Q: What does PBE+D3 give for rhombohedral bismuth telluride [R3̄m, rhombohedral] (remark: without LO-TO splitting)?
A: The highest Γ-point phonon frequency is 141 cm^-1.
As measured, it has a highest zone-centre phonon of 133 cm⁻¹ (rhombohedral, 300 K, Raman).

Task: estimate the vdW-DF3-opt2 result for Ti₃GeC₂ MAX phase.
Answer: formation energy from the elements -0.93 eV/atom

Task: estimate the optB86b-vdW result for Gd(NO₃)(OH)₂ [P2₁, monoclinic].
Answer: site-resolved spin magnetic moment of Gd 6.84 Bohr magnetons

Task: estimate the SCAN result for Ba₂B₆O₉(OH)₄ [P2₁, monoclinic].
Answer: cell volume per atom 9.9 Å³ per atom
Experimentally, it has a volume of 9.86 Å³/atom (296 K, diffraction).

Q: What does r2SCAN+rVV10 give for tetragonal lead titanate [P4mm, tetragonal]?
A: The cohesive energy (Ec) is 5.91 eV/atom.

Q: What does DFT (PBEsol) give for Cs₂PdSe₈ [I4₁/acd, tetragonal]?
A: The cell parameter a is 14.868 angstrom and the unit-cell edge length c is 12.874 angstrom.

Q: What does PBE0 give for FeSi-type chromium monosilicide?
A: The net magnetization is 0.29 μ_B/atom.

Task: estimate the evGW0 result for xenotime yttrium phosphate (r2SCAN-optimized structure).
Answer: calculated Eg 9.61 eV
When it is measured, the optical gap is 8.55 eV (powder, 7 K, exciton peak in VUV luminescence excitation spectrum).

Q: What does PBE0 give for rock-salt silver bromide?
A: The shear modulus (isotropic average) is 9.51 GPa, the isotropic Young's modulus is 26.4 GPa, the ν_iso is 0.388, the elastic stiffness constant C11 is 55.1 GPa, the elastic stiffness constant C12 is 31.6 GPa and the elastic stiffness constant C13 is 31.6 GPa.
In experiments on it, the shear modulus is 8.8 GPa, the Young's modulus is 24.7 GPa, the Poisson's ratio is 0.397 (NaCl type, polycrystal, Voigt average from single-crystal elastic constants), the C11 is 56.3 GPa (bromyrite, single crystal, 299 K) and the C12 is 32.7 GPa (300 K).

Q: What does r2SCANh give for pyrite-type manganese diselenide [Pa3̄, cubic] (r2SCAN-optimized structure)?
A: The calculated smallest direct gap is 1.73 eV.

Task: estimate the HSE06+D3 result for C14 YOs₂.
Answer: cell volume per atom 17.1 Å³ per atom

Q: What does HSE06, corrected for spin-orbit coupling give for LiYbW₂O₈ [P2/c, monoclinic]?
A: The calculated Eg is 4.41 eV.